CdI2-type magnesium chloride was studied in rVV10, where its hole effective mass (harmonic mean over directions) equals 1.139 mₑ.

Within rev-vdW-DF2, Ge$_{2}$ZnO$_{3}$ (space group P4mm) is found to have an electron effective mass of 0.53 mₑ.

V2CSi (space group R-3m) (on the lattice of Ta2CSi) was studied in vdW-DF-cx, where its computed electronic band gap equals 0.0 eV.

WMoRu5Ir (space group Amm2) was studied in PET-OMat-S (machine-learned potential), where its modulus of rigidity (Hill average) equals 139.7 GPa, its Young's modulus (Voigt–Reuss–Hill average) equals 358.9 GPa, its VRH Poisson's ratio equals 0.285, its longitudinal wave velocity of the polycrystalline aggregate equals 5.726 km/s, its transverse elastic wave velocity in the polycrystal equals 3.142 km/s and its Debye temperature (elastic) equals 429.3 K.

Within AM05, ordered Ge$_{0.2}$Si$_{0.8}$C (space group I$\bar{4}$) is found to have a hole effective mass (harmonic mean over directions) of 0.469 mₑ.

InAlPAs (space group P3m1) was studied in revPBE+D3(BJ), where its mean atomic volume equals 24 Å³/atom.

Within DFT-PBE, Ni$_{2}$FeB$_{3}$ (space group C2/m) (+1.5% shear strain between [100] and [010]) is found to have a magnetic moment of 0.1 μ_B/atom.

Within RPBE, Sn$_{2}$CuAu (space group R3) (-1% biaxial strain in the (0001) plane) is found to have an electronic density of states near the Fermi level (within about 0.4 eV) of 0.377 states/eV per atom, an E$_{strain}$ of 1.579 meV per atom and a half-trace of the in-plane stress tensor (compression negative) of -1.155 GPa.

GaY$_{2}$P$_{3}$ (space group P$\bar{6}$m2) was studied in PET-OMAD-S (machine-learned potential), where its mean atomic volume equals 21 Å³/atom.

Al3P2As (space group Imm2) was studied in HSE06@PBE, where its computed electronic band gap equals 2.2 eV.

In experiments on SnO2 (P42/mnm), the band gap is 3.8 eV (rutile, powder, UV-vis-NIR diffuse reflectance). rutile tin dioxide was studied in hybrid DFT (HSE06), where its computed E$_{g}$^dir equals 2.359 eV.

Within PBE+U, CdMnFeO4 (space group Pnma) is found to have an E$_{f}$ of -1.7 eV atom⁻¹.

Within DFT (LDA), ordered WS$_{1.2}$Se$_{0.8}$ (space group Cm) (-2.4% biaxial strain in the (001) plane, other dimensions held) is found to have a hole effective mass (harmonic mean over directions) of 0.751 mₑ.

Within DFT-PBE, AuNi (space group P4/mmm) (no spin) is found to have an energy with respect to the ferromagnetically initialized state of 0.55 meV per Ni atom.

WMoS4 (space group Pm) (-1% biaxial strain in the (001) plane) was studied in GFN1-xTB (tight binding), where its mean atomic volume equals 17 Å³/atom.

Within PET-MAD-S 1.6 (machine-learned potential), Al$_{5}$InP$_{6}$ (space group Pmm2) (remark: without LO-TO splitting) is found to have a highest Γ-point phonon frequency of 459 cm⁻¹.